β-FeB
functional: revPBE+D3
spin moment of Fe: 1.17 μB
lab value: ordered moment 1.1 μB (for Fe, 4 K, magnetisation)

L12 FePd3
functional: r2SCANh
spin moment of Fe: 3.75 μB
spin moment of Pd: 0.37 μB
lab value: ordered moment 2.7 μB (Cu3Au type, for Fe), ordered moment 0.51 μB (powder, for Pd, 300 K, neutron diffraction with magnetization)

Fe2Ge3 [#116]
functional: r2SCANh
spin moment of Fe: 2.47 μB

almandine garnet Fe3Al2Si3O12
functional: HSE06
spin moment of Fe: 3.58 μB

chromite (FeCr2O4)
functional: PBE
spin moment of Fe: 3.10 μB
spin moment of Cr: 2.34 μB

ilmenite FeTiO3 [R-3]
functional: rVV10
spin moment of Fe: 3.35 μB
lab value: ordered moment 4 μB (for Fe, approximate, neutron diffraction)

gamma′-Fe4N
functional: BLYP
spin moment of Fe: 2.96 μB
lab value: ordered moment 3 μB (for Fe, corner site, approximate)

szomolnokite (FeSO4·H2O) [C2/c]
functional: vdW-DF3-opt2
spin moment of Fe: 3.32 μB

Ca2Fe2O5 [Pnma]
functional: rev-vdW-DF2
spin moment of Fe: 3.44 μB
lab value: ordered moment 4.5 μB (for Fe, 4.2 K)

jamesonite (Pb4FeSb6S14)
functional: LAK
remark: it relaxed far from the starting structure
spin moment of Fe: 3.47 μB

CuFeSe2 [#111]
functional: LAK
spin moment of Fe: 3.50 μB

Fe2(SeO3)3 [P63/m]
functional: AM05
spin moment of Fe: 3.60 μB

FeSi2 [Cmce]
functional: r2SCAN+D3
spin moment of Fe: 0.00 μB

Tb3Fe5O12 [Ia-3d]
functional: PBE+D3
remark: 4f moments left out
spin moment of Fe: 3.52 μB

D03-ordered Fe3Al
functional: OFR2
spin moment of Fe: 2.42 μB
lab value: ordered moment 2.14 μB (ordered bcc, for Fe, Fe site with eight Fe neighbours)

Ca3Fe2Si3O12 [Ia-3d]
functional: PBE+U
spin moment of Fe: 3.98 μB